Simulation summary

Calculations on BeC₃N₂ (P2₁) with r²SCAN yield a calculated E_g of 0.0 eV.
Experiment gives ZnF2 (P42/mnm) a band gap of 7.0 eV. With G0W0 with spin-orbit coupling, we obtain for ZnF₂ (Pa-3) a calculated E_g of 7.8 eV.
With DD-r2SCANH with spin-orbit coupling, we obtain for CaRbBr₃ (Pnma) a calculated E_g of 7.5 eV.
With PBE, we obtain for inverse spinel In₂MgS₄ (Imma) a calculated E_g of 0.9 eV.
Calculations on GaScBa₂Te₅ (Cmc2₁) with HSE06 yield a calculated E_g of 1.2 eV.
In the lab, CdSb2O6 (P-31m) shows an optical gap of 3.48 eV (at an unstated temperature, from a diffuse-reflectance Tauc plot, on a powder). With HSE06, we obtain for CdSb2O6 (P-31m) a calculated E_g of 3.5 eV.
Calculations on SnPbBr₄ (Pmn2₁) with HSE06 yield a calculated E_g of 3.5 eV.
With r2SCAN+U, we obtain for Ti₂CoSr₂O₇ (Cmcm) a calculated E_g of 1.2 eV.
Calculations on Nd₂SrSe₄ (I-42d) with HSE06 (remark: 4f levels left out) yield a calculated E_g of 2.5 eV.
Calculations on In₂Ca₄Te₅ (R-3m) with HSE06 yield a calculated E_g of 0.5 eV.
With r2SCANh, we obtain for ZnNaCsCl₄ (I-4) a calculated E_g of 6.1 eV.
With HSE06, we obtain for Hg₃Tl₄O₄ (P2/m) a calculated E_g of 1.2 eV.
With r2SCAN+U, we obtain for VNiCl₆ (R3) a calculated E_g of 1.1 eV.
Calculations on LuSCl (Pmmn) with GW (G0W0 from r2SCAN) yield a calculated E_g of 4.7 eV.
Calculations on CoMn₃Sc₂ (C2/m) with r²SCAN yield a calculated E_g of 0.0 eV.
With HSE06, we obtain for AcLuS₃ (Pnma) a calculated E_g of 1.5 eV.
Calculations on WRbF₇ (R3m) with HSE06 yield a calculated E_g of 6.5 eV.
With HSEsol, we obtain for NiAs-type MgPo (P63/mmc) a calculated E_g of 0.9 eV.
Calculations on ZnMnO2 (P-4m2) with r2SCAN+U yield a calculated E_g of 1.0 eV.
With HSE06, we obtain for SnBeNa₂S₄ (I-42m) a calculated E_g of 3.3 eV.
Calculations on TeOF₂ (P2₁) with HSE06 yield a calculated E_g of 5.7 eV.
With HSE06, we obtain for Mn₂KAsS (Cmcm) a calculated E_g of 2.2 eV.
Calculations on AuAgCs₂ (R-3m) with PBE yield a calculated E_g of 1.3 eV.
Calculations on Bi₂TmO₄Br (P4/mmm) with HSE06 (remark: 4f levels left out) yield a calculated E_g of 2.3 eV.